Computed values

With DFT (PBEsol), we obtain for Al2ZnMg2 in P2/m, no. 10 (remark: doubtful: the k-mesh, or the interpolation on it, may be too coarse) a lattice constant a of 4.525 Å, a lattice constant b of 2.919 Å, a lattice constant c of 7.201 Å and a β of the conventional cell of 107.3 °.
With HSE06+D3, we obtain for a sheet of ZrSeHI (two layers, parallel, Se over H) a lattice constant a of 3.668 Å, a height between the outermost atoms of 11.11 Å and a spacing of the two layers' centres of 7.315 Å.
Calculations on Cs2Cu2SSe in Amm2 with hybrid DFT (HSE06) yield a lattice constant a of 5.229 Å, a lattice constant b of 5.437 Å, a lattice constant c of 15.26 Å, a density of 3.858 g/cm³, a mean distance to the nearest neighbour of 2.654 Å and a mean distance from Cs to its 9 nearest neighbours of 3.761 Å.
Calculations on ZrNb2Mn in P4/mmm with DFT (r2SCAN) yield a lattice constant a of 3.085 Å, a lattice constant c of 7.293 Å, a density of 7.944 g/cm³, a mean distance to the nearest neighbour of 2.748 Å and a mean distance from Nb to its 13 nearest neighbours of 2.935 Å.
With DFT (PBEsol), we obtain for NiPt2CoFe2 in P4mm, no. 99 a lattice constant a of 2.636 Å, a lattice constant c of 10.79 Å, a density of 13.73 g/cm³, a mean distance to the nearest neighbour of 2.550 Å and a mean distance from Co to its 12 nearest neighbours of 2.571 Å.
Calculations on MnCo2Sn in P4/mmm with DFT (PBEsol) yield a lattice constant a of 4.062 Å, a lattice constant c of 3.137 Å, a density of 9.352 g/cm³, a mean distance to the nearest neighbour of 2.566 Å and a mean distance from Mn to its 14 nearest neighbours of 2.735 Å.
With DFT (PBEsol), we obtain for IrFe3Ti4 in P4/mmm, no. 123 a lattice constant a of 2.948 Å, a lattice constant c of 11.92 Å, a density of 8.833 g/cm³, a mean distance to the nearest neighbour of 2.534 Å and a mean distance from Ti to its 13 nearest neighbours of 2.703 Å.
With DFT (PBEsol), we obtain for LaCoBi2 in P4/nmm a lattice constant a of 4.522 Å, a lattice constant c of 9.814 Å, a density of 10.19 g/cm³, a mean distance to the nearest neighbour of 2.915 Å and a mean distance from La to its 13 nearest neighbours of 3.353 Å.
Calculations on HfPtNi4 in F-43m with DFT (PBEsol) yield a lattice constant a of 6.667 Å, a density of 13.63 g/cm³, a mean distance to the nearest neighbour of 2.484 Å and a mean distance from Ni to its 6 nearest neighbours of 2.357 Å.
With r2SCAN+rVV10, we obtain for an atomically thin sheet of SnAt2 a lattice constant a of 4.535 Å, a mean distance to the nearest neighbour of 3.263 Å and a height between the outermost atoms of 3.895 Å.
With DFT (PBEsol), we obtain for D03 Fe3Ga in Fm-3m a lattice constant a of 5.667 Å, a density of 8.661 g/cm³, a mean distance to the nearest neighbour of 2.454 Å and a mean distance from Ga to its 8 nearest neighbours of 2.454 Å. When it is measured, a = 5.812 Å.
Calculations on Nb2TaSi2 in P4/mbm, no. 127 with DFT (r2SCAN) yield a lattice constant a of 6.708 Å, a lattice constant c of 3.504 Å, a density of 8.910 g/cm³, a mean distance to the nearest neighbour of 2.531 Å and a mean distance from Si to its 9 nearest neighbours of 2.622 Å.
With DFT (PBEsol), we obtain for CoPt2Mo in Cmcm, no. 63 a lattice constant a of 5.338 Å, a lattice constant b of 9.443 Å, a lattice constant c of 4.375 Å, a density of 16.42 g/cm³, a mean distance to the nearest neighbour of 2.630 Å and a mean distance from Mo to its 12 nearest neighbours of 2.684 Å.
Calculations on Zn2Pt3 in R-3m with DFT (r2SCAN) yield a lattice constant a of 2.785 Å, a lattice constant c of 33.05 Å, a density of 16.06 g/cm³, a mean distance to the nearest neighbour of 2.653 Å and a mean distance from Zn to its 12 nearest neighbours of 2.721 Å.
With DFT (r2SCAN), we obtain for Pd2CaGeSi in I4mm, no. 107 a lattice constant a of 4.232 Å, a lattice constant c of 10.04 Å, a density of 6.527 g/cm³, a mean distance to the nearest neighbour of 2.589 Å and a mean distance from Ge to its 5 nearest neighbours of 2.513 Å.
Calculations on AgInSe2 (silver indium selenide) in R3m, no. 160 with DFT (r2SCAN) yield a lattice constant a of 4.336 Å, a lattice constant c of 20.86 Å, a density of 5.582 g/cm³, a mean distance to the nearest neighbour of 2.582 Å and a mean distance from Se to its 4 nearest neighbours of 2.648 Å. Experiment gives AgInSe2 (chalcopyrite, I-42d) a density of 5.81 g/cm³ (X-ray).